| Formula | Symmetry | Functional | Average volume per atom [Å^3/atom] | measured |
|---|---|---|---|---|
| trigonal K₄Zr₅O₁₂ | P3̄m1 | HSE06 | 14.6 | volume 14.58 Å³/atom (diffraction) |
| triclinic Zn₁₅Hf₁₆WO₄₈ | P1 | r2SCAN | 11.8 | - |
| orthorhombic K₃AsSe₄ | Pnma | r2SCAN | 32.3 | - |
| orthorhombic Pt₅Zn₆ | Immm | r2SCAN | 14.9 | - |
| rhombohedral aluminum monosulfide | R3m | r²SCAN+D4 | 21.9 | - |
| tetragonal Ba₃Y₂O₆ | I4/mmm | r2SCAN | 18.7 | - |
| triclinic Pt₁₃B₂ | P1̄ | r2SCAN | 15.2 | - |
| monoclinic Fe₃PdSb₈ | P2/m | r2SCAN | 21.4 | - |